DFT results

- Ga3 Ge2 Sc3 Zn1 [P-62m]: MACE-MPA-0 (machine-learned potential) volume 18 Å3/atom
- Cs1 K1 S1 [R-3m]: r²SCAN volume 40 Å3/atom
- Mg5 N2 Sb2 Sr1 [I4/mmm]: r²SCAN volume 18 Å3/atom
- Sr2ZnCd3Al2Si2 [C2]: r²SCAN volume 22 Å3/atom
- Br3 Cs2 F1 H2 [Fmm2]: ωB97X volume 32 Å3/atom
- hexagonal Na3P [P63/mmc]: PET-OMAD-S (machine-learned potential) volume 23 Å3/atom [experimental value: volume = 23.32 Å³/atom (165 K, diffraction)]
- Al2B4As3Sb3 [P3m1]: PET-MAD-S 1.6 (machine-learned potential) volume 19 Å3/atom
- As2 Ba1 Ir1 [R-3m]: N12 (remark: doubtful: it relaxed to a cell whose proportions differ from the given one's by over 8%) volume 22 Å3/atom